Calculated properties

When CaNi₈Zn₁₅ (Cm) is calculated with DFT-r2SCAN, the formation enthalpy is -0.17 eV/atom. When Hf₂TaSi₂ (P4/mbm) is calculated with DFT-r2SCAN, the net magnetic moment μ is 0.00 μB per atom. We ran DFT-r2SCAN on W₁₂FeAl (Cmmm) (element: Al) and found that its surface energy γ of the lowest-energy face in its most stable termination is 1.71 J/m^2, its work function ϕ of the energetically favoured termination of the easiest-to-form crystal face is 4.54 eV and its plan-view Al share of the lowest-surface-energy plane is 63 %. We ran r²SCAN+rVV10 on ScGaS₃ (R3m) and found that its net magnetic moment μ is 0.00 μB per atom. When PuCl5 (C2/c) is calculated with r²SCAN+rVV10 (remark: the magnetic order is undecided), the net magnetic moment μ is 0.50 μB per atom. We ran DFT-r2SCAN on Yb₂MgMnCo₄Ni (Imma) and found that its volume is 14.9 Å3/atom. We ran G0W0 with spin-orbit coupling on Cd3Sn2TeI4Br4 (P-3m1) and found that its calculated energy gap is 2.09 eV. We ran DFT-r2SCAN on the (10-10) surface of CaAl12O19 (P63/mmc) and found that its specific surface energy is 2.11 J/m^2. We ran optB86b-vdW on Cs2La2GeS2 (R-3m) and found that its mass density is 4.23 g/cc and its electronic density of states at the Fermi level N(E_F) is 0.559 per eV per atom. When Na₂Sr₃LaCuZn₄Si₅ (R3m) is calculated with r²SCAN+rVV10, the volume is 22.4 Å3/atom. When AgGaTeSe (I212121) is calculated with HSE06 with spin-orbit coupling, the calculated energy gap is 1.13 eV. When Li3Au4 (R-3) is calculated with DFT-r2SCAN, the volume is 15.4 Å3/atom. We ran r²SCANh on Mg₂Ni₂Ta₂O₉ (P3̄c1) and found that its net magnetic moment μ is 0.00 μB per atom. When RbSiF₅ (R3m) is calculated with r²SCAN+rVV10, the mass density is 2.79 g/cc and the cohesive energy is 4.84 eV/atom. We ran DFT-r2SCAN on a LaNiO₃(101̄7) slab (R3̄c) and found that its specific surface energy is 1.47 J/m^2. We ran DFT-r2SCAN on a Ba₈BiZn₄W₃O₂₄(111) slab (Pm3̄m) (remark: perhaps lowered by a distortion) and found that its specific surface energy is 0.96 J/m^2. When Sb(BF₄)F₄ (Cmcm) is calculated with DFT-HSE06, the calculated smallest direct gap is 7.03 eV. When Cu₁₁Au₇Si₂ (Cm) is calculated with DFT-r2SCAN, the volume is 13.7 Å3/atom. When HfZr3Fe6Al2 (P3m1) is calculated with DFT-r2SCAN, the incompressibility is 132 GPa. We ran r²SCAN+rVV10 on SrTe₂ (I4/mcm) and found that its formation enthalpy is -1.35 eV/atom. When Rb₆BaBi₄Hf₄O₁₈ (P2/m) is calculated with DFT-r2SCAN, the mass density is 6.75 g/cc, the energy above the convex hull of competing phases is 47 meV atom⁻¹ and the cohesive energy is 5.20 eV/atom. We ran r²SCAN+D4 on Lu₂Hf₃S₉ (C2/m) and found that its net magnetic moment μ is 0.00 μB per atom. When Zr₃Ni₆Al₂ (Im3̄m) is calculated with DFT-r2SCAN, the formation enthalpy is -0.57 eV/atom. When Al16O23 (C2) is calculated with r²SCAN+rVV10, the calculated energy gap is 4.83 eV. When Ca₂Pt(OH)₂S₂ (C2/m) is calculated with DFT-r2SCAN, the volume is 16.2 Å3/atom. We ran DFT-r2SCAN on a LiBe₂BO₄(123) slab (I4̄) and found that its specific surface energy is 1.44 J/m^2. When Rb₃AlP₂ (Ibam) is calculated with r²SCAN+rVV10, the calculated energy gap is 0.88 eV. When LiBa₂AlSi₂ (P4̄m2) is calculated with r²SCAN+rVV10, the calculated energy gap is 0.00 eV. We ran r²SCAN+D4 on GaGeTe (P63mc) and found that its incompressibility is 31 GPa. We ran DFT-r2SCAN on U₂ZrN₃ (P3̄m1) and found that its incompressibility is 217 GPa. When 2H-barium cobaltite is calculated with r²SCAN+U, the calculated energy gap is 1.35 eV. We ran DFT-HSE06 on lanthanum phosphide (P6₃/mmc) and found that its volume is 28.5 Å3/atom. When LaP (Fm-3m) is measured, the volume is 27.18 Å³/atom (diffraction).